Calculations on FeB-type hafnium monosilicide with GGA-PBE yield an enthalpy of formation of -0.8 eV per atom. Experiment gives HfSi (Pnma) a formation enthalpy of -142 kJ/mol (298 K).
Calculations on Be3Mn4Si3O12S [P-43n] with PBE+U yield a volume of 13 Å^3/atom. Experiment gives it a volume of 12.14 Å³/atom (diffraction).
With HSE06+D3, we obtain for spinel ZnCr2S4 [Fd-3m] (remark: D3 may have made this false) a unit cell dimension a of 9.965 Å. Measurements on it find a = 9.98 Å (spinel).
With B3LYP, we obtain for orthorhombic samarium monoaluminate a bulk modulus B of 188 GPa. As measured, SmAlO3 (Pnma) has a bulk modulus of 198 GPa (perovskite, isotropic aggregate).
With r²SCAN, we obtain for Ni$_{13}$Nd$_{3}$B$_{2}$ [P6/mmm] an enthalpy of formation of -0.3 eV per atom.
Calculations on Cs [Im-3m] with MS2 yield a net spin moment of 0.0 μ_B/atom.
With BEEF-vdW, we obtain for La$_{5}$Si$_{3}$ [I4/mcm] a unit cell dimension a of 8.018 Å and a unit cell dimension c of 13.930 Å. Experimentally, it has a = 7.95, c = 14.04 Å (Cr5B3 type).
With vdW-DF3-opt2, we obtain for CuNb3O8 [P21/c] a unit cell dimension a of 7.516 Å, a lattice parameter b of 5.065 Å, a unit cell dimension c of 15.284 Å and a lattice angle β of 107.30 deg. Experiment gives CuNb3O8 (P21/c) a = 7.536 Å (powder X-ray diffraction, on the paper's own axes).